- ZrAuAg in I4mm: r²SCAN (remark: doubtful: the cell is unstable against strain in DFT) elastic constant C11 147.4 GPa, elastic constant C12 153.9 GPa, elastic constant C13 106.4 GPa, elastic constant C33 231.1 GPa, elastic constant C44 57.07 GPa
- monoclinic MnCo2Pd8 in C2/m: MACE-MPA-0 (machine-learned potential) bulk modulus 158 GPa
- Cs2La2TeSe3 in P3m1, +1% biaxial strain in the (11-20) plane: GGA-PBEsol hole mass (harmonic mean over directions) 0.709 m_e, energy relative to the unstrained cell 1.277 meV/atom, mean in-plane stress, positive in tension 0.583 GPa
- tetragonal Au2CuP in P4/mmm: MS0 (remark: doubtful) mean Fermi velocity 7.475 10⁵ m/s
- AlH3 in R-3c, at 15 GPa: r²SCAN volume 7 Å³ per atom [measured: AlH3 (Pnnm) at ambient pressure: volume 9.52 Å³/atom (293 K, diffraction)]
- zincblende CdSe, uniaxially strained by +0.75% along [111]: HSE lattice constant a 6.155 Å, density 5.453 g/cm³, mean distance to the nearest neighbour 2.664 Å, shortest distance from Se to its first shell of neighbours 2.664 Å, longest distance from Se to its first shell of neighbours 2.669 Å, mean transverse strain -0.214 % [measured: unstrained CdSe (zincblende, F-43m): a = 6.04 Å (298 K), density 5.74 g/cm³ (300 K)]
- tetragonal V3WC4 in P4/mmm: GFN1-xTB (tight binding) (remark: without LO-TO splitting) highest zone-center phonon frequency 804 cm⁻¹
- triclinic ordered AuAl0.25Ga0.75Te2 in P1: GGA-PBEsol volume 30 Å³ per atom
- tetragonal Zr2MoAu in P4/mmm: GGA-PBEsol elastic constant C13 118.5 GPa, elastic constant C33 194.7 GPa, elastic constant C44 37.59 GPa, Poisson's ratio (Hill average) 0.371, longitudinal speed of sound in a polycrystal 4.479 km/s, transverse speed of sound in a polycrystal 2.030 km/s
- tetragonal PH4Br in P4/nmm: LDA hole mass (harmonic mean over directions) 2.117 m_e
- tetragonal MnN in I4/mmm, -1% isotropic strain within the (100) plane: mBEEF net magnetic moment 0.0 μB per atom
- bromoform (CHBr3) in P63, pressure: 1.5 GPa: LDA lowest optical phonon at the zone centre (negative if imaginary) 49.97 cm⁻¹
- orthorhombic ordered Cd0.8Mg0.2S0.8Te0.2 in Imm2: r²SCAN shear modulus (Hill average) 16.50 GPa, Young's modulus (Hill average) 45.04 GPa, Poisson's ratio (Hill average) 0.365, longitudinal speed of sound in a polycrystal 4.127 km/s, transverse speed of sound in a polycrystal 1.902 km/s
- HgWF6 in R-3m: r²SCAN volume 20 Å³ per atom
- tetragonal RbPbCl3 in I4/mcm: r²SCAN energy relative to the R-3c structure -0.86 meV/atom
- monoclinic ordered Mg0.2Cd0.8S0.6Te0.1Se0.3 in Pm, pressure: 6 GPa: r²SCAN lattice constant a 7.112 Å, lattice constant b 4.123 Å, lattice constant c 16.91 Å, density 5.085 g/cm³, mean distance to the nearest neighbour 2.487 Å, shortest distance from Se to its first shell of neighbours 2.463 Å